Simulation summary

| compound | symmetry | system | lab value | functional | remark | result |
|---|---|---|---|---|---|---|
| Cd5HgSe4Te2 | #156 | - | - | Stillinger-Weber (force field) | - | lowest optical phonon at the zone centre (negative if imaginary) 27.91 cm⁻¹ |
| La3CuSnSe7 | #173 | -1.2% biaxial strain in the (0001) plane | unstrained La3CuSnSe7 (hexagonal, P63): a = 10.721, c = 6.277 Å, density 6.1208 g/cm³ (calculated from X-ray cell) | r²SCAN | - | lattice constant a 10.64 Å; lattice constant c 6.506 Å; density 5.995 g/cm³; mean distance to the nearest neighbour 2.578 Å; shortest distance from Sn to its first shell of neighbours 2.506 Å; longest distance from Sn to its first shell of neighbours 2.539 Å |
| Zr2RhAu | #123 | - | - | r²SCAN | - | density of states within about 0.2 eV of the Fermi level 1.016 states/eV per atom; mean Fermi velocity 4.825 10⁵ m/s; elastic constant C11 175.2 GPa; elastic constant C12 98.66 GPa; elastic constant C13 167.0 GPa; elastic constant C33 199.9 GPa |
| TaSn3S4Se4 | P3m1 | - | - | r2SCAN+D3(BJ) | - | density of states within about 0.4 eV of the Fermi level 0.268 states/eV per atom |
| BaScAu2 | #123 | - | - | r²SCAN | - | formation energy -0.74 eV/atom |
| CaCu2 | #74 | - | - | MACE-MPA-0 (machine-learned potential) | - | formation energy -0.13 eV/atom |
| WNb2Si2 | #127 | - | - | SOGGA11 | - | density of states within about 0.2 eV of the Fermi level 0.568 states/eV per atom |
| CsVAs2 | #227 | - | - | HSE | - | density of states within about 0.2 eV of the Fermi level 0.423 states/eV per atom |
| K2CdSnS4 | #5 | - | - | SevenNet-l3i5 (machine-learned potential) | - | volume 29.9 Å³/atom |
| AgH3N3C3O3Cl | R3m | - | - | GGA-PBEsol | - | elastic constant C33 11.08 GPa; elastic constant C44 0.94 GPa; Poisson's ratio (Hill average) 0.384 |
| AgZnVO4 | #82 | -0.8% biaxial strain in the (100) plane | - | SevenNet-0 (machine-learned potential) | without LO-TO splitting | highest zone-center phonon 801 cm-1 |
| Cs2PdClBr3 | Amm2 | - | - | r²SCAN | - | density 3.710 g/cm³; mean distance to the nearest neighbour 2.739 Å; lattice constant a 4.815 Å; lattice constant b 10.74 Å; lattice constant c 11.21 Å; mean distance from the Cs site to its 8 nearest neighbours 3.666 Å |
| platinum ditelluride | #164 | -2.4% biaxial strain in the (0001) plane | PtTe2 (1T monolayer, P-3m1): band gap 0.51 eV (monolayer, film, scanning tunneling spectroscopy) | PBEsol+SOC | doubtful: it relaxed to a cell whose proportions differ from the given one's by over 8% | theoretical band gap 0.00 eV |
| 2H-niobium diselenide | - | - | - | HSE06+D3(BJ) | - | density of states within about 0.2 eV of the Fermi level 0.732 states/eV per atom |
| C4F12P2 | #2 | - | - | r2SCAN+D3(BJ) | without LO-TO splitting | highest zone-center phonon 1184 cm-1 |
| potassium lanthanum sulfide | #166 | -3% uniaxial strain along [1-100] | - | r²SCAN | without LO-TO splitting | highest zone-center phonon 249 cm-1 |
| W2CrSe4Te2 | #156 | - | - | HSEsol | not the ground state; doubtful | theoretical band gap 1.19 eV |
| AlNi2Cu3 | P6/mmm | - | - | WC | - | theoretical band gap 0.00 eV |
| YC6 | R-3m | - | - | HSEsol | - | volume 9.9 Å³/atom |
| TiPtCu2 | P4/mmm | - | - | LAK | - | formation energy -0.32 eV/atom |
| BaCaMo2N2 | #115 | - | - | HSE | - | density of states within about 0.2 eV of the Fermi level 0.262 states/eV per atom |
| Sr2CdO2ClBr | I4mm | - | - | PBEsol+U | - | mean electronic relative permittivity 4.033; long-wavelength refractive index (mean over directions) 2.008; birefringence (extraordinary less ordinary index) -0.007 |
| WCr2 | #69 | - | - | HSEsol+SOC | - | density of states within about 0.4 eV of the Fermi level 0.418 states/eV per atom |
| defect chalcopyrite manganese gallium selenide | - | -3.6% biaxial strain in the (001) plane | - | DFT-LDA | - | lowest optical phonon at the zone centre (negative if imaginary) 70.92 cm⁻¹ |